{"formula": "TaWMo", "sg": "P3m1", "xc": "PET-OMat-S (machine-learned potential)", "volume [Å³ per atom]": 17.2}
{"formula": "cuprite (copper(I) oxide)", "xc": "PBEsol", "volume [Å³ per atom]": 12.5, "experiment": "volume 12.97 Å³/atom (diffraction)"}
{"formula": "CdAlS2Cl", "sg": "P2/m", "xc": "PBE", "electron effective mass [electron masses]": 0.26}
{"formula": "SnSi4CGe4", "sg": "R3m", "xc": "MS2", "formation energy [eV per atom]": 0.34}
{"formula": "Ni4As3Bi", "sg": "Pmm2", "case": "-1.5% uniaxial strain along [100], other dimensions held", "xc": "PBE", "density of states within about 0.2 eV of the Fermi level [states/eV per atom]": 0.605, "energy relative to the unstrained cell [meV/atom]": 1.925, "uniaxial stress, positive in tension [GPa]": -2.517}
{"formula": "WSSe", "case": "2D slab, biaxially strained in plane by -1.6%", "xc": "PBEsol", "energy relative to the unstrained cell [meV/atom]": 8.512, "mean in-plane stress, positive in tension [N/m]": -2.882}
{"formula": "BaPbLaPO6", "sg": "F-43m", "case": "+3% biaxial strain in the (001) plane, other dimensions held", "xc": "CHGNet 0.3.0 (machine-learned potential)", "energy relative to the unstrained cell [meV/atom]": 24.77, "mean in-plane stress, positive in tension [GPa]": 8.541}
{"formula": "magnesium metatitanate", "sg": "P4mm", "xc": "PBE+D3(BJ)", "formation energy [eV per atom]": -2.76, "experiment": "MgTiO3 (geikielite, R-3): formation enthalpy -1572.6 kJ/mol (298.15 K)"}
{"formula": "ordered Hf0.25Zr0.75O2", "sg": "Cmmm", "xc": "PBE", "calculated smallest direct gap [eV]": 3.440}
{"formula": "Al6N5P", "sg": "P3m1", "xc": "r2SCAN", "density [g/cm³]": 3.108, "mean distance to the nearest neighbour [Å]": 1.925, "lattice constant a [Å]": 3.208, "lattice constant c [Å]": 15.76, "mean distance from the Al site to its first shell of neighbours [Å]": 1.923}
{"formula": "ordered Ba0.5Ca0.5TiO3", "sg": "P4mm", "xc": "PBE", "remark": "doubtful", "lattice constant c [Å]": 8.552}
{"formula": "copper cobalt tin selenide", "sg": "Fmm2", "case": "under uniaxial strain of +1.5% in the [001] direction", "xc": "PBEsol", "volume [Å³ per atom]": 21.9, "experiment": "unstrained Cu2CoSnSe4 (I-42m): volume 22.72 Å³/atom (diffraction)"}
{"formula": "In5GaN6", "sg": "Cm", "case": "under uniaxial strain of +1.6% in the [001] direction", "xc": "GFN1-xTB (tight binding)", "volume [Å³ per atom]": 16.6}
{"formula": "calcium thiogallate", "sg": "Cccm", "case": "under uniaxial strain of -0.75% in the [100] direction", "xc": "PET-OMAD-S (machine-learned potential)", "volume [Å³ per atom]": 21.3, "experiment": "unstrained CaGa2S4 (P21/c): volume 22.55 Å³/atom (270 K, diffraction)"}
{"formula": "ordered Hf0.5Zr0.5NbO4", "sg": "Pmm2", "xc": "PBE+D3(BJ)", "formation energy [eV per atom]": -2.95}
{"formula": "scandium aluminate", "sg": "R3", "case": "R3 configuration, 50% heteroatomic pairs", "xc": "rigid-ion Morse (force field)", "energy relative to the R32 order with 75% unlike pairs [meV/atom]": -17.82}
{"formula": "LaErPAs", "sg": "R3m", "case": "under uniaxial strain of +1.5% in the [0001] direction, other dimensions fixed", "xc": "PBE", "remark": "doubtful", "density of states within about 0.2 eV of the Fermi level [states/eV per atom]": 0.898, "spin polarisation near the Fermi level [%]": -65.80}
{"formula": "ordered Sn0.5Si0.5O2", "sg": "I-4", "xc": "r2SCAN", "remark": "doubtful", "hole mass (harmonic mean over directions) [m_e]": 4.536}
{"formula": "arsenic(V) oxide", "sg": "Fdd2", "xc": "PBE", "remark": "doubtful: it includes the strain energy of another functional's geometry", "formation energy [eV per atom]": -0.89, "experiment": "As2O5 (P212121): formation enthalpy -921 kJ/mol (298 K)"}
{"formula": "AlIn5As6", "sg": "Cm", "xc": "PBEsol", "volume [Å³ per atom]": 27.1}
{"formula": "Ba2SrTi3O9", "sg": "Cmmm", "case": "at p = 16 GPa", "xc": "PBE", "volume [Å³ per atom]": 11.8}
{"formula": "MgZn2O3", "sg": "Cm", "case": "-2% (001) biaxial strain", "xc": "PBE", "longest distance from Mg to its first shell of neighbours [Å]": 1.990, "strain normal to the (001) plane [%]": 1.877}
{"formula": "Au2BiInO4", "sg": "P-3m1", "xc": "PBEsol", "volume [Å³ per atom]": 16.3}
{"formula": "LiGe3P3", "sg": "Pmc2_1", "xc": "r²SCAN+D3(BJ)", "calculated band gap [eV]": 0.97}
{"formula": "Ti4WC5", "sg": "R-3m", "case": "+1.6% biaxial strain in the (0001) plane, other dimensions held", "xc": "GFN1-xTB (tight binding)", "energy relative to the unstrained cell [meV/atom]": 9.303, "mean in-plane stress, positive in tension [GPa]": 9.331}
{"formula": "Pb3HfSn2O9", "sg": "Cmmm", "case": "at p = 6 GPa", "xc": "PBEsol", "volume [Å³ per atom]": 13.2}
{"formula": "SnSi7C8", "sg": "P3m1", "xc": "PBE", "formation energy [eV per atom]": -0.06}
{"formula": "Na2TaVO6", "sg": "Fm-3m", "case": "at p = 12 GPa", "xc": "r2SCAN", "calculated band gap [eV]": 1.07}
{"formula": "In2AlSbAs2", "sg": "P3m1", "case": "+1.6% (0001) biaxial strain", "xc": "revPBE", "remark": "without LO-TO splitting", "highest zone-center phonon [cm⁻¹]": 329}
{"formula": "hexagonal La2O3", "sg": "P-3m1", "case": "+1.5% biaxial strain in the (0001) plane", "xc": "PBEsol", "lattice constant a [Å]": 3.963, "lattice constant c [Å]": 5.918, "density [g/cm³]": 6.721, "mean distance to the nearest neighbour [Å]": 2.440, "shortest distance from La to its first shell of neighbours [Å]": 2.373, "longest distance from La to its first shell of neighbours [Å]": 2.707, "experiment": "unstrained La2O3 (P-3m1): a = 3.938 Å; unstrained La2O3 (hexagonal, P-3m1): density 6.48 g/cm³ (X-ray cell dimensions)"}
{"formula": "cubic zinc(II) selenide", "case": "-4.5% biaxial (001) strain at constant perpendicular cell length", "xc": "HSE06@PBE", "calculated smallest direct gap [eV]": 2.493, "experiment": "unstrained ZnSe (cubic, F-43m): band gap 2.67 eV (300 K)"}
{"formula": "Li4Br3Cl", "sg": "Pm-3m", "xc": "PET-MAD-S 1.6 (machine-learned potential)", "volume [Å³ per atom]": 19.5}